Simulation summary

| compound | symmetry | case | experiment | functional | remark | result |
|---|---|---|---|---|---|---|
| In2Si2O7 | C2/m | +2.4% uniaxial strain along [100] | - | PBE+D3 | - | computed smallest direct gap 2.604 eV |
| BaAl2ZrO6 | R32 | - | - | B3LYP | - | computed smallest direct gap 4.900 eV |
| PZT 50/50 | P4mm | (001)-plane biaxial strain: +2.4% | - | DFT (PBE) | - | computed smallest direct gap 1.780 eV |
| ordered Hf0.25Zr0.75O2 | Pm | (001)-plane biaxial strain: +1.2% | - | DFT (PBEsol) | - | computed smallest direct gap 4.366 eV |
| zinc-blende ZnS | F-43m | - | band gap 3.68 eV (cubic, 298 K) | HSE06@PBE | - | computed smallest direct gap 3.311 eV |
| chromium thiophosphate | C2/m | ferromagnetic (110) planes stacked antiferromagnetically | CrPS4 (C2/m): optical gap 1.4 eV (optical absorption edge), ordered moment 2.8 μB (for Cr, give or take 0.1, at 3 K, by neutron diffraction, on a powder) | hybrid DFT (HSE06) | - | computed smallest direct gap 2.646 eV; largest spin moment on one atom 2.769 μB |
| Cu2CdSnO4 | C2/m | (001)-plane biaxial strain: +1% | - | HSE03 | - | computed smallest direct gap 1.505 eV |
| Ge6TeSe5 | Cm | - | - | HSE06@PBE | doubtful: the step to a band edge, which was taken from another method's bands, may not hold here | computed smallest direct gap 0.407 eV |
| ordered Hg0.25Zn0.75S | P3m1 | under biaxial strain of +2% in the (10-10) plane, other dimensions fixed | - | PBE0@PBE | - | computed smallest direct gap 2.463 eV |
| MgCdCl2Br2 | Cm | - | - | DFT (LDA) | - | computed smallest direct gap 3.232 eV |
| GaY3N4 | P3m1 | - | - | hybrid DFT (HSE06) | - | computed smallest direct gap 2.186 eV |
| PbSi4C7 | P-6 | ε_[1-100] = -1.5%, uniaxial | - | PBE+D3(BJ) | - | computed smallest direct gap 0.214 eV |
| alpha-silicon nitride | - | - | optical gap 5.6 eV (powder, diffuse reflectance edge) | DFT (r2SCAN) | - | computed smallest direct gap 5.367 eV |
| InTe | P-6m2 | - | InTe (I4/mcm): band gap 0.22 eV (polycrystal, optical absorption) | HSE06@PBE | - | computed smallest direct gap 0.720 eV |
| 2H-InCuO2 | P63/mmc | at 3 GPa | - | GW (G₀W₀@PBE) | - | computed smallest direct gap 1.829 eV |
| rock-salt sodium fluoride | - | under biaxial strain of +2% in the (001) plane, other dimensions fixed | unstrained NaF (Fm-3m): band gap 11.5 eV (approximate value) | GLLB-SC | - | computed smallest direct gap 12.31 eV |
| Y2ScAlO6 | P-6m2 | - | - | WC | - | computed smallest direct gap 3.062 eV |
| Sn3S2Se | P-3m1 | constrained to the Pb3S2Se lattice | - | RPBE+SOC | doubtful: the gap is so narrow that the bands may be crossed or inverted | computed smallest direct gap 0.144 eV |
| TaNbO5 | Cmcm | - | - | DFT (PBE) | - | computed smallest direct gap 1.328 eV |
| KInHf2O6 | P4/mmm | at 5 gigapascals | - | DFT (LDA) | doubtful: the gap is so narrow that the bands may be crossed or inverted | computed smallest direct gap 0.253 eV |
| 4H-SiC | P63mc | at 5 GPa | SiC (3C, F-43m) at ambient pressure: smallest direct gap 6.0 eV (298 K) | HSE06@PBE | - | computed smallest direct gap 4.431 eV |
| YLuO3 | P3m1 | (11-20)-plane biaxial strain: -1% | - | HSE06@PBE | - | computed smallest direct gap 6.015 eV |
| beta-GaAlO3 | C2/m | under biaxial strain of +2.4% in the (010) plane, other dimensions fixed | GaAlO3 (alloy, R-3c): band gap 6.45 eV (film, XPS energy-loss onset) | HSE06@PBE | - | computed smallest direct gap 4.472 eV |
| Al4P2BiSb | Pmm2 | ε_[010] = +2.4%, uniaxial | - | PBE+D3(BJ) | - | computed smallest direct gap 0.155 eV |
| titanium oxyfluoride | P4/mmm | at 6 gigapascals | - | GW (G₀W₀@LDA) | - | computed smallest direct gap 4.319 eV |
| Ba3In2O6 | I4/mmm | uniaxial [001] strain of +2.4%, laterally clamped | - | SCAN | - | computed smallest direct gap 1.885 eV |
| NaCl-type calcium selenide | - | - | smallest direct gap 4.9 eV (NaCl type, single crystal, 2 K, direct gap at X point) | GW (G₀W₀@PBE) | - | computed smallest direct gap 4.644 eV |
| Y2Sc2InN5 | I4/mmm | (001)-plane biaxial strain: -0.5% | - | DFT (PBE) | - | computed smallest direct gap 0.326 eV |
| GeSiO4 | P21/c | - | - | DFT (r2SCAN) | - | computed smallest direct gap 3.069 eV |
| low cristobalite (silica) | - | uniaxial [100] strain of +2.4%, laterally clamped | unstrained SiO2 (P42/mnm): optical gap 8.75 eV (single crystal, 290 K, optical absorption threshold) | PBE0@PBE | - | computed smallest direct gap 8.111 eV |
| ScCu2InO4 | P-3m1 | - | - | DFT (PBE) | - | computed smallest direct gap 0.969 eV |
| LiBSe2 | P3m1 | (0001)-plane biaxial strain: +1.5% | - | r²SCAN0 | - | computed smallest direct gap 1.557 eV |